DFT results

1. C4Cl3CoO4Pb in R3, #146: HISS mean electron effective mass 2.56 electron masses
2. Y2Sn3Si2 in C2/m, #12: DFT-PBEsol formation energy -0.49 eV per atom
3. Cu6InSn in P-6m2: DFT-PBEsol (remark: without LO-TO splitting) highest zone-center phonon frequency 228 cm⁻¹
4. AlGaNb2O8 in Cm, #8, +0.5% uniaxial strain along [001]: DFT (r2SCAN) lattice constant a 12.30 Å, lattice constant b 3.781 Å, lattice constant c 6.589 Å, density 4.676 g/cm³, mean distance to the nearest neighbour 1.874 Å, shortest distance from O to its first shell of neighbours 1.795 Å
5. LuFeNSe in P4/mmm, #123: DFT-PBEsol (remark: not the ground state) density of states within about 0.2 eV of the Fermi level 0.991 states/eV per atom, mean Fermi velocity 2.476 10⁵ m/s, spin polarisation near the Fermi level -67.79 %, shear modulus (Hill average) 59.54 GPa, Young's modulus (Hill average) 152.5 GPa, elastic constant C11 274.7 GPa
6. BeHg3STe3 in Amm2, #38: hybrid DFT (HSE06) formation energy -0.29 eV per atom
7. CF2OS in P21/c, #14: rVV10 formation energy -1.14 eV per atom
8. MgCuAgZn6 in Cm, #8, -0.75% biaxial strain in the (010) plane: hybrid DFT (HSE06) density of states within about 0.2 eV of the Fermi level 0.202 states/eV per atom
9. VF3 in Pm-3m, #221: MACE-MPA-0 (machine-learned potential) volume 15.3 Å³ per atom [experiment: VF3 (R-3c): volume 12.95 Å³/atom (diffraction)]
10. Ag6Au2In in Immm: DFT (LDA) (remark: doubtful: it includes the strain energy of another functional's geometry) formation energy -0.05 eV per atom
11. HfNb3C2P2 in P3m1, #156: AM05 density of states within about 0.2 eV of the Fermi level 0.245 states/eV per atom
12. RhCuAl2 in P4/mmm, #123: DFT-PBEsol bulk modulus 166 GPa